When KVSe2 (P63/mmc) is calculated with MACE-MPA-0 (machine-learned potential), the elastic tensor component C44 is 24.54 GPa, the VRH Poisson's ratio is 0.247, the longitudinal sound velocity vl (polycrystalline) is 4.177 km s⁻¹, the speed of sound (shear waves, polycrystal) is 2.423 km s⁻¹ and the Debye temperature from elastic constants is 280.4 K.
We ran r2SCAN+SOC on PdInSn4 (P4/mmm, #123) and found that its mean atomic volume is 26.3 Å³/atom.
We ran HISS on Na2TiN2 (P-3m1, #164) and found that its average DOS within approximately ±0.2 eV of the Fermi level is 0.166 states/eV per atom.
We ran HSE06 on NaBeSb (P4/nmm, #129) (at the lattice parameters of NaBeAs) and found that its theoretical minimum direct energy gap is 1.271 eV and its hole eff. mass (directional harmonic avg.) is 0.211 m0.
We ran optB86b-vdW on Rh4Zn3As (I4/mmm, #139) (at the lattice parameters of Rh4Zn3Sb) and found that its average DOS within approximately ±0.2 eV of the Fermi level is 0.298 states/eV per atom.
When LiTaS3 (Pnma, #62) is calculated with PBEsol, the min. optical phonon freq. at Γ (imag. as negative) is -141.0 1/cm.
When CoAuSn2 (P-3m1, #164) is calculated with vdW-DF, the min. optical phonon freq. at Γ (imag. as negative) is 82.97 1/cm.
When unstrained ScVO4 (I41/amd) is measured, the optical gap is 3.49 eV (77 K, lowest band of the luminescence excitation spectrum). When zircon-type ScVO4 (I41/amd, #141) ([001] axis strained uniaxially by -3.6%) is calculated with r2SCAN, the theoretical minimum direct energy gap is 3.128 eV.